We ran DFT-LDA on an α-CuInSe2(110) slab (8.2 Å thick film) and found that its electron affinity (EA) is 4.7 eV. When CuInSe2 (chalcopyrite, I-42d) is measured, the electron affinity is 4.58 eV (300 K).
When the (0001) surface plane of hexagonal Ni3Sn intermetallic (space group P6_3/mmc) (4.2 Å thick film) is calculated with DFT-LDA, the surface energy σ is 1.8 J/m^2.
When the (11-20) surface of ZrTiC (space group R3m) (4.8 Å film) is calculated with DFT (PBEsol), the surface energy σ is 2.8 J/m^2.
We ran r²SCAN+D3(BJ) on the (100) surface of Sc4O3Se2S (space group C2) (4.4 Å film) and found that its electron affinity (EA) is 3.5 eV.
We ran r2SCAN meta-GGA on the (11-20) surface plane of rhombohedral tin silicide (SnSi3) (space group R3m) (12.2 Å film with H-terminated surfaces) and found that its E_vac − E_VBM is 4.6 eV.
When Pd2Ni5 (space group C2/m) is calculated with DFT-LDA, the smallest interatomic separation is 2.354 angstrom.
When a neutral W vacancy (VW) (8-fold site) in monoclinic tungsten arsenide (W2As3) (space group C2/m) (30-atom simulation cell) is calculated with r2SCAN meta-GGA, the electronic density of states near the Fermi level (within about 0.4 eV) is 0.385 states/eV per atom.
We ran r2SCAN meta-GGA on the (110) surface of beta-Y2Si2O7 (space group C2/m) (5.4 Å film) and found that its calculated smallest valence-to-conduction band gap at the same k-point is 4.314 eV.
When a trigonal In3NPSb(11-20) slab (space group P3m1) (4.0 Å thick film) is calculated with r2SCAN meta-GGA, the electron affinity (EA) is 3.7 eV.
When the (001) surface of TiO2(B) (space group C2/m) (6.3 Å film) is calculated with DFT-LDA, the surface energy σ is 0.8 J/m^2. Measurements on TiO2 (rutile, P42/mnm) find a mean surface energy of 2.2 J/m² (calorimetry).
We ran DFT (PBEsol) on a neutral O vacancy (VO) in orthorhombic zinc oxide (ZnO) (space group Imm2) ((110) biaxial strain ε = -4.5%, 32-atom cell, O-rich limit) and found that its energy of formation is 3.3 eV.
When neutral Ga on the In site (GaIn) (site 2 of 2) in orthorhombic In3GaP2As2 (space group Amm2) (32-atom simulation cell) is calculated with PW91, the calculated energy gap between occupied and unoccupied states is 0.107 eV.
We ran HSE06@PBE on a zinc-blende InP(110) slab (8.3 Å thick film) and found that its E_vac − E_VBM is 5.6 eV. As measured, it has an ionisation energy of 5.85 eV ((110) face, photoemission).
We ran DFT-LDA on Ge2SnN4 (space group Cc) and found that its me* is 0.13 m₀.
We ran MACE-MPA-0 (machine-learned potential) on tetragonal AuGaGeTe4 (space group I-4) and found that its cell volume per atom is 32 Å^3/atom.
When hexagonal LaCo3NiZn intermetallic (space group P-6m2) is calculated with optB88-vdW, the electronic density of states near the Fermi level (within about 0.4 eV) is 1.094 states/eV per atom, the spin polarization near the Fermi level is -52.03 % and the largest atomic spin magnetic moment is 1.164 μB.
When a 2D sheet of Hf3Se2S4 is calculated with DFT (PBE), the average in-plane Young's modulus of the sheet is 79.82 N/m.
We ran DFT (PBE) on orthorhombic indium gold oxide (InAu3O2) (space group Pmma) and found that its calculated band gap is 0.0 eV.
We ran PET-MAD-S 1.6 (machine-learned potential) on orthorhombic In5P2Sb3 (space group Imm2) and found that its cell volume per atom is 31 Å^3/atom.
We ran WC on the (11-20) surface of CdZnS2 (space group R3m) (8.0 Å film) and found that its E_vac − E_VBM is 6.1 eV.
When monoclinic Be6TeSe5 (space group Cm) is calculated with DFT-LDA, the cell volume per atom is 17 Å^3/atom.
When the (010) surface of Si4C3Ge (space group Cm) (8.0 Å film) is calculated with DFT (PBEsol), the E_vac − E_VBM is 4.8 eV.
We ran DFT (PBE) on the (001) surface plane of monoclinic nickel tin antimonide (Ni3Sn2Sb2) (space group C2/m) (15.4 Å thick film) and found that its vacuum work function is 4.4 eV.
When a 2D sheet of orthorhombic Sb2Te3 (space group Pnma) (2 layers thick) is calculated with HSEsol, the calculated band gap is 0.8 eV. Experiment gives bulk Sb2Te3 (R-3m) a band gap of 0.28 eV.
When a neutral Se vacancy (VSe) in rhombohedral Cd2SSe (space group R-3m) (28-atom supercell, referenced to the pure elements) is calculated with PET-OMat-S (machine-learned potential), the energy of formation is 1.5 eV.
We ran DFT (PBEsol) on an O'3-NaNiO2(100) slab (space group C2/m) (7.5 Å thick film) and found that its net magnetic moment μ is 0.2 μB/atom.
We ran DFT (PBE) on the (100) surface of SrAgCoAs2 (space group P4/nmm) (4.4 Å film) and found that its surface energy σ is 0.7 J/m^2.
We ran DFT-LDA on the (101) surface plane of tetragonal CoSn2 intermetallic (space group I4/mcm) (4.1 Å thick film) and found that its electronic density of states near the Fermi level (within about 0.2 eV) is 1.020 states/eV per atom.
We ran r2SCAN meta-GGA on the (100) surface plane of tetragonal strontium copper antimonide (SrCu2Sb2) (space group P4/nmm) (4.5 Å thick film) and found that its vacuum work function is 3.9 eV.
We ran SCAN on a sheet of In2SeS (space group R3m) (4 layers) (remark: doubtful) and found that its E_vac − E_VBM is 5.5 eV.
When an As atom occupying a P lattice site (AsP) in monoclinic TlInP2S7 (space group C2) (sublattice concentration 1/6) is calculated with PET-OMat-S (machine-learned potential), the energy of substitution is 1.1 eV.
We ran r2SCAN meta-GGA on Zr3CN2 (space group I4/mmm) and found that its electronic density of states near the Fermi level (within about 0.4 eV) is 0.252 states/eV per atom.